When cuprite red copper oxide (+3% uniaxial strain along [110]) is calculated with HSE06, the theoretical bandgap is 2.04 eV. Experiment gives unstrained Cu2O (Pn-3m) a band gap of 2.17 eV.

We ran SCAN0 on PbZn₂SiSbP₃ in #1 and found that its theoretical bandgap is 1.18 eV.

We ran PBEsol on MoAs2 in C2/m (+0.8% biaxial strain in the (001) plane) and found that its theoretical bandgap is 0.00 eV. In the lab, unstrained MoAs2 (C2/m) shows a band gap of 0 eV (a metal, no gap).

We ran r2SCAN on Au₂Hf in #191 (on the lattice of HfCu2) and found that its theoretical bandgap is 0.00 eV.

We ran r2SCAN+D3(BJ) on scheelite-type LuVO4 in I41/a and found that its theoretical bandgap is 2.94 eV. When LuVO4 (I41/amd) is measured, the band gap is 3.79 eV (normal-incidence reflectance maximum).

When NiCoB₂ in #38 is calculated with PBEsol+SOC, the theoretical bandgap is 0.00 eV.

We ran CAM-B3LYP on dimagnesium titanate (Mg₂TiO₄) in #164 and found that its theoretical bandgap is 9.37 eV.

When GaAl₂As₃ in #146 (on the lattice of Al2GaP3) is calculated with DD-RSH-CAM, the theoretical bandgap is 2.10 eV.

We ran HSE06 on strontium dioxide (SrO₂) in #63 and found that its theoretical bandgap is 4.45 eV.

We ran PBEsol+D3(BJ) on CaSbO2Cl in P21/m and found that its theoretical bandgap is 3.13 eV.

When Bi₂Na₂O₂SSe in #99 (-1.5% uniaxial strain along [001]) is calculated with OFR2, the theoretical bandgap is 1.04 eV.

We ran HSE06 on ordered Mg₀.₇₅Zn₀.₂₅S in #166 and found that its theoretical bandgap is 2.79 eV.

We ran PBEsol on IrY in #194 (on the lattice of LaIr) and found that its theoretical bandgap is 0.00 eV.

When AgNCO in Cmcm is calculated with HSE06+D3 (remark: doubtful: it relaxed to a cell whose proportions differ from the given one's by over 8%), the theoretical bandgap is 3.60 eV. In experiments on it, the optical gap is 4.0 eV (optical).

We ran RS-DDH+SOC on InB4PSb3As in P1 and found that its theoretical bandgap is 0.98 eV.

We ran GW (G₀W₀@r2SCAN) on AlRb₂H₅ in #123 and found that its theoretical bandgap is 4.64 eV.